Simulation summary

[mBEEF] Hf2FeIn (P4/mmm), (110) surface, 4.3 Å film: work function = 4.10 eV
[HSE06] La1 Sn6 V6(10-11) surface (P6/mmm, No. 191), 8.4 Å thick film: work function = 4.47 eV
[BEEF-vdW] Rh5 Ti1 Zn2(100) surface (I4/mmm, No. 139), 9.8 Å thick film: work function = 4.97 eV
[AM05] As4 Be1 Sn2 Zn1 (I-42m, No. 121): computed gap between filled and empty levels = 0.150 eV
[PBE0] F1 O4 Rb1 S1 (P-1, No. 2), substitutional N impurity at the O site (site 4 of 4), 1 out of 16: computed gap between filled and empty levels = 4.796 eV, net spin moment of the cell = 1 μB, largest spin moment on one atom = 0.489 μB
[PBEsol] Cd2 Gd3 Pd3 Sn1 (Amm2, No. 38): density = 9.798 g/cm³, mean distance to the nearest neighbour = 2.838 Å, lattice constant a = 3.890 Å, lattice constant b = 13.14 Å, lattice constant c = 7.521 Å, mean distance from Sn to its 4 nearest neighbours = 2.759 Å
[TASK] LiNbO3-type magnesium metastannate(11-20) surface, 5.3 Å thick film: electron affinity = 3.61 eV
[v2-sregTM] Ru3 Ta1(0001) surface (P63/mmc, No. 194), 8.7 Å thick film (remark: doubtful): density of states within about 0.2 eV of the Fermi level = 0.963 states/eV per atom
[r2SCAN] Ge1 Sb1 V1(100) surface (P4/nmm, No. 129), 9.0 Å thick film: net moment = 0.27 μB per atom
[HSE03] Cu3 Ni2 Pt1(010) surface (Cm, No. 8), 3.9 Å thick film (remark: doubtful): spin polarisation near the Fermi level = -3.00 %
[HSE06] 2H-carborundum: computed widest gap near the Fermi level = 3.163 eV, computed gap between filled and empty levels = 3.163 eV [measured: band gap 3.35 eV (2H, indirect)]
[r2SCAN] Au1 Nb6 Rh1 (Pm-3, No. 200), substitutional Hf impurity at the Nb site, 1 out of 24: substitution energy = -0.30 eV
[r2SCAN] Co1 Si4 Ti1 (R-3m, No. 166), substitutional Al impurity at the Si site (6-fold site), 1 out of 16: lattice constant a = 3.634 Å, lattice constant c = 22.95 Å, mean distance from the doped site to its 6 nearest neighbours = 2.452 Å, change in volume per atom = 0.933 %
[BEEF-vdW] Cd2 Hg4 Se3 Te3 (Cm, No. 8), substitutional Li impurity at the Hg site (next to 2 Se and 2 Te), 1 out of 12: substitution energy = -1.17 eV
[optB88-vdW] N1 Ta1 V1 (P3m1, No. 156), neutral vanadium-site vacancy, 27-atom cell, chemical potentials of the pure elements (remark: doubtful: it includes the strain energy of another functional's geometry): defect formation energy = 2.60 eV
[r²SCAN+D3(BJ)] Cd1 Mg2 O5 Zn2 (R-3m, No. 166), neutral interstitial H, 40-atom cell, chemical potentials of the pure elements: defect formation energy = 2.43 eV
[PBEsol] C5 Hf6 O1 (C2/m, No. 12): elastic Debye temperature = 547.4 K
[r2SCAN] In4 Sc4 Y5(101) surface (I4/m, No. 87), 13.2 Å thick film: work function = 3.17 eV
[HSE06] K2 Ni1 O2 (I4/mmm, No. 139): largest spin moment on one atom = 1.470 μB
[r2SCAN] ordered Sn0.5Ge0.5Se2, substitutional Sb impurity at the Sn site in a sheet, 16.7% Sb-doped: work function = 5.50 eV
[PET-OMat-S (machine-learned potential)] Cu1 Ru3 Ti4 (Fmmm, No. 69): energy of formation = -0.55 eV per atom
[PBEsol] Fe7 Ir1 (I4/mmm, No. 139): energy of formation = 0.00 eV per atom
[PBEsol] α-PbO2-type SnO2 (Pbcn): volume = 12.0 Å³ per atom [measured: SnO2 (P42/mnm): volume 11.92 Å³/atom (diffraction)]
[r2SCAN] C4 Hg1 Mn1 N4 Se4 (I-4, No. 82), substitutional Si impurity at the C site, 1 out of 8: computed gap between filled and empty levels = 1.232 eV
[PBEsol] NbW3Mo (Fmm2), (010) surface, 6.7 Å film: work function = 4.85 eV
[GAM] Mn1 O8 Pt3 (R-3m, No. 166) (remark: not the ground state): net moment = 0.25 μB per atom
[r2SCAN] Ba1 Ge1 P2 (I-42d, No. 122): lattice constant a = 7.211 Å, lattice constant c = 7.981 Å, density = 4.352 g/cm³, mean distance to the nearest neighbour = 2.563 Å, mean distance from P to its 2 nearest neighbours = 2.337 Å
[PBEsol+DMFT] D019 Fe3Ge: computed band gap = 0.00 eV
[HSE06] Ti1 Zn1(101) surface (P4/mmm, No. 123), 9.0 Å thick film: computed band gap = 0.00 eV
[SevenNet-l3i5+D3(BJ) (machine-learned potential)] Sn3Si3N8 (Imm2): energy of formation = -0.37 eV per atom
[r2SCAN] Hf2 Pd4 Si4 Zr1 (C2/m, No. 12), neutral Pd self-interstitial, 33-atom cell, chemical potentials of the pure elements: defect formation energy = 2.49 eV
[r2SCAN] TaRh3Co3Al (Amm2): lattice constant a = 4.200 Å, lattice constant b = 5.324 Å, lattice constant c = 9.176 Å, density = 11.22 g/cm³, mean distance to the nearest neighbour = 2.557 Å, mean distance from Ta to its 12 nearest neighbours = 2.643 Å